formula & space group & case & functional & remark & result & experiment \\
\hline
lithium cobalt oxide (Li$_{2}$Co$_{3}$O$_{6}$) & Cc & - & r2SCAN+U+rVV10 & - & mean atomic volume 8.7 Å^3/atom & - \\
mercury zinc telluride (HgZn$_{3}$Te$_{4}$) & P$\bar{4}$3m & - & r2SCAN+rVV10 & - & modulus of elasticity in shear 21 GPa; elastic modulus (E) 55 GPa & - \\
vanadium gallium carbide (V$_{2}$GaC) & P6$_{3}$/mmc & - & r²SCAN & - & crystal density 6.48 g/cm³; energy above the convex hull of competing phases -58 meV per atom; cohesive energy 5.54 eV per atom; DOS at the Fermi level 0.58 per eV per atom & density 6.39 g/cm³ (theoretical density from lattice parameters) \\
indium telluride (In$_{7}$Te$_{10}$) & R32 & - & HSE & - & theoretical minimum vertical gap between the valence and conduction bands 1.77 eV; crystal density 5.31 g/cm³; energy above the convex hull of competing phases -5 meV per atom & - \\
Hf-Ta-Re compound HfTaRe$_{2}$ & Fm$\bar{3}$m & (111)-oriented surface & r²SCAN & - & γ$_{surf}$ 3.45 J m⁻² & - \\
strontium titanium oxide (Sr$_{5}$Ti$_{5}$O$_{13}$) & P$\bar{1}$ & - & r2SCAN+DMFT at 600 K & - & sensitivity of the electrical resistivity to a factor-of-ten decrease in the assumed scattering rate 57 % & - \\
niobium cobalt silicide (NbCoSi) & Pnma & - & r2SCAN, for the best-conducting or the mean polarisation & above a zero of ε1 at 0.16 eV that is too damped to count & lowest plasmon energy (best-conducting or mean polarization) 21.42 eV & - \\
indium bismuth telluride (In$_{5}$Bi$_{2}$Te) & I4/mcm & spin polarization neglected & r2SCAN+rVV10 & - & enthalpy of formation -0.05 eV per atom & - \\
wurtzite GaN & P6$_{3}$mc & - & strained cells' levels (r2SCAN, without spin-orbit coupling) & - & electron DP constant 6.7 eV & - \\
magnesium tantalum nitride (Mg$_{2}$TaN$_{3}$) & Cmc2$_{1}$ & temperature: 300, mass of: Ta, mass: 31.0 & Boltzmann equation in r2SCAN, with Ta's mass set to 31 & - & average lattice thermal conductivity at 300 K (BTE, r2SCAN) with the atomic mass of one element changed 50.97 W m⁻¹ K⁻¹; r2SCAN Boltzmann-transport lattice thermal conductivity κ$_{l}$ along the best-conducting direction at 300 K after mass substitution on one element 59.12 W m⁻¹ K⁻¹; κ$_{lat}$ along the lowest-conductivity axis (T = 300 K, BTE, r²SCAN, mass of one atomic species changed) 44.81 W m⁻¹ K⁻¹; ratio of maximum to minimum directional lattice thermal conductivity at 300 K from the Boltzmann transport equation with r2SCAN and an altered atomic mass for one element 1.32; mean phonon thermal conductivity of the isotopically pure crystal at 300 K from the Boltzmann transport equation in r2SCAN, with the mass of one element altered 54.32 W m⁻¹ K⁻¹; average phonon linewidth-to-frequency ratio at 300 K from the r2SCAN Boltzmann transport equation with the mass of one element modified 0.54 % & - \\
RuAsTe & P2$_{1}$/c & - & HSE & - & theoretical minimum vertical gap between the valence and conduction bands 1.85 eV; theoretical band-gap energy (incl. SOC) 1.60 eV & - \\
SiBrCl2 & C2/m & - & AMSET without the carriers' screening of phonons (r2SCAN's bands fitted to HSE06's, with spin-orbit coupling) & - & AMSET-calculated electron mobility μ$_{e}$ at 600 K 1 cm²/Vs; maximum n-type power factor at 600 K (AMSET) 0.7 μW/(cm K²); thermoelectric power from AMSET for 10¹⁹ electrons/cm³ at 600 K -452 μV/K; maximum figure of merit zT under electron doping at 600 K using an assumed lattice thermal conductivity 0.04; AMSET electron mobility along the second-best axis at 600 K 1 cm²/Vs; polar optical phonon scattering rate of electrons in the pure crystal at 600 K 350.8 per ps & - \\
Ca-Mg-In compound Ca$_{3}$Mg$_{4}$In$_{4}$ & Immm & - & r²SCAN & - & enthalpy of formation -0.37 eV per atom & - \\
coloradoite (HgTe) & - & (100)-oriented surface & GGA-PBEsol & - & γ$_{surf}$ 0.18 J m⁻² & - \\
monoclinic Ag$_{2}$CO$_{3}$ & - & - & optB86b-vdW & - & magnetization M 0.00 Bohr magnetons per atom & - \\
Sr2IrO4 & I41/acd & - & r2SCAN, with independent particles & - & extinction coefficient k of the film at 248 nm 0.67; film refractive index at 248 nm 2.24 & - \\
Gd2S3-type Sc$_{2}$O$_{3}$ & Pnma & spin polarization neglected & r²SCAN & - & modulus of elasticity in shear 76 GPa; elastic modulus (E) 200 GPa & Sc2O3 (Ia-3): Young's modulus 221 GPa; Sc2O3 (cubic, Ia-3): shear modulus 90 GPa (293 K) \\
Ba4Pt3O9 & P1 & - & r2SCAN0 & - & mean atomic volume 15.6 Å^3/atom & - \\
TbFe4B & P6/mmm & - & r²SCAN & - & bulk elastic modulus 151 GPa & - \\
(111)-oriented L21 Co$_{2}$FeGa surface & - & - & r²SCAN & - & γ$_{surf}$ 2.56 J m⁻² & - \\
Cu$_{2}$CdSnTeSe$_{3}$ & Cm & - & HSE & - & theoretical electronic band gap 0.64 eV & - \\
BaSrInSbO$_{6}$ & F$\bar{4}$3m & - & Meep, on r2SCAN with the gap of HSE06 & - & extinction ratio of the wire grid at 193 nm 6.2 dB; TM transmittance of the wire-grid polarizer at 193 nm 68 % & - \\
Mg-Pd-Ga compound Mg$_{7}$Pd$_{2}$Ga$_{2}$ & C2/m & - & r²SCAN & - & crystal density 4.31 g/cm³; energy above the convex hull of competing phases 4 meV per atom; cohesive energy 2.74 eV per atom; DOS at the Fermi level 0.29 per eV per atom & - \\
zinc cobalt iron oxide (Zn$_{3}$CoFe$_{8}$O$_{16}$) & P$\bar{4}$m2 & - & r2SCAN+U & - & theoretical Kane energy at the minimum direct band gap 0.00 eV; theoretical absorption onset offset E$_{onset}$ − E$_{g}$ 1.00 eV; birefringence at 589 nm 0.029; refractive index n (λ = 589 nm) 2.50 & - \\
Re12Fe17 & I-43m & - & r²SCAN & - & modulus of elasticity in shear 83 GPa; elastic modulus (E) 223 GPa & - \\
nickel rhodium boride (NiRhB) & Pnma & - & r²SCAN & - & crystal density 9.74 g/cm³; energy above the convex hull of competing phases 33 meV per atom; cohesive energy 5.71 eV per atom; DOS at the Fermi level 0.77 per eV per atom & - \\
hafnium oxide (Hf$_{4}$O) & Cmce & (110)-oriented surface & r²SCAN & - & γ$_{surf}$ 2.10 J m⁻² & - \\
potassium indium oxide (KInO$_{2}$) & R$\bar{3}$m & - & an independent-particle absorption spectrum (r2SCAN, shifted to HSE06's gap) & - & theoretical absorption onset offset E$_{onset}$ − E$_{g}$ 0.42 eV; birefringence at 589 nm 0.075; refractive index n (λ = 589 nm) 1.89 & - \\
neodymium molybdenum sulfide (NdMo$_{6}$S$_{8}$) & R$\bar{3}$ & - & r2SCAN+rVV10 & - & spin polarization of the current (negative for minority spin) 0.00 %; Fermi velocity (RMS average) 2.03 10⁵ m/s; ħω_p (minimum over directions) 1.13 eV; resistivity–MFP product 46.5 10⁻¹⁶ Ω m²; ρλ along the best axis 24.5 10⁻¹⁶ Ω m²; ρ × λ (worst-case axis) 84.4 10⁻¹⁶ Ω m² & - \\
Li-Cu compound Li$_{2}$Cu$_{3}$ & I4/mmm & - & r2SCAN+rVV10 & - & magnetization M 0.00 Bohr magnetons per atom & - \\
lithium yttrium telluride (LiY$_{3}$Te$_{4}$) & I4/mmm & - & r2SCAN+rVV10 & - & modulus of elasticity in shear 32 GPa; elastic modulus (E) 82 GPa & - \\
calcium aluminum germanide (Ca$_{2}$Al$_{3}$Ge) & R$\bar{3}$m & - & r2SCAN+rVV10 & - & mean atomic volume 20.5 Å^3/atom & - \\